Calculated properties

compound  symmetry  system  method  volume [Å³/atom]  lab value
Na₂La₂Zr₃O₁₀  I4/mmm  P = 2 GPa  PBEsol  14.2  -
La₄Se₃  R-3m  -  PET-OMat-S (machine-learned potential)  31.2  -
KLaTi2O6  Amm2  -  optB88-vdW  12.1  -
Fe₂CuNi₅  Pmmm  -  MACE-MPA-0 (machine-learned potential)  11.3  -
Fe₂Co₃Ni₃  P-4m2  under biaxial strain of +2.25% in the (001) plane  PBEsol  10.7  -
MgSc₂N₂F₂  F-43m  -  SevenNet-0 (machine-learned potential)  13.7  -
lithium vanadium disulfide (LiVS₂)  C2/m  -  PET-OMat-S (machine-learned potential)  14.8  LiVS2 (P-3m1): volume = 15.19 Å³/atom (diffraction)
ordered AlP₀.₂₅As₀.₇₅  Pc  -  LDA  21.7  -
ordered MgGe₀.₅Si₀.₅O₃  R3  -  LDA  9.2  -
AlBiO₃  R-3  -  MACE-MPA-0+D3(BJ) (machine-learned potential)  13.9  -
BaSrPdO₃  Imm2  -  PBEsol  16.1  -
IrPtGeSi  P21/m  -1.5% uniaxial strain along [010]  PBEsol  15.1  -
BiTiO₃  R3m  -  MACE-MPA-0 (machine-learned potential)  13.1  -
CaZrPd₆Si₄  P6/mmm  -  PBE  16.8  -
BiSb₅Te₆  P3m1  -  MACE-MPA-0+D3(BJ) (machine-learned potential)  31.7  -
rutile tin dioxide  -  -1% axial strain in the [001] direction  rigid-ion Morse (force field)  11.9  unstrained SnO2 (P42/mnm): volume = 11.92 Å³/atom (diffraction)
Ag2I3  R-3c  at 3 GPa  PBEsol  28.3  -
HfSi₃O₈  R3m  -  LDA  19.2  -
Ti3P-type Nb₃Si  -  -  r²SCAN  17.0  volume = 16.95 Å³/atom (diffraction)
KLaSiS₄  P2₁/m  -  vdW-DF-C09  24.4  -
Sn2Ge5Si  R3m  -3% biaxial strain in the (0001) plane  PBEsol  24.2  -
ordered AlP₀.₅Sb₀.₅  P-4m2  -  PBE+D3  24.8  -
Li₆AsPO₈  P23  -  r²SCAN  9.8  -
Si5C2Ge2Sn  R3m  -  PET-MAD-S 1.6 (machine-learned potential)  17.3  -
ordered SrZr₀.₅Ti₀.₅O₃  I4/m  -  PBEsol  12.7  -
HgZnSbI  P3m1  -  PBE+D3(BJ)  33.3  -
Pt2AgCu  Fm-3m  -  EAM (force field)  14.4  -
TiCoSi  P-62m  under biaxial strain of +0.5% in the (0001) plane  r²SCAN  12.8  -
LiHgCrF₆  P-31c  -  PBE+U  13.1  -
ZrOs2  P63/mmc  -  PBE  16.9  volume = 16.57 Å³/atom (diffraction)
Sr₂TiMnO₆  Fm-3m  under biaxial strain of -2.4% in the (001) plane  LDA  10.6  -
ordered InP₀.₄As₀.₆  C2  -  vdW-DF-cx  27.3  -